DFT results

anatase TiO2 (I41/amd), +1.5% biaxial strain in the (001) plane
functional: optB88-vdW
mean atomic volume: 11.7 Å^3/atom
experiment: unstrained TiO2 (I41/amd): volume = 11.37 Å³/atom (298 K, diffraction)

FeSi-type RuSi (P213)
functional: r²SCAN
mean atomic volume: 13.0 Å^3/atom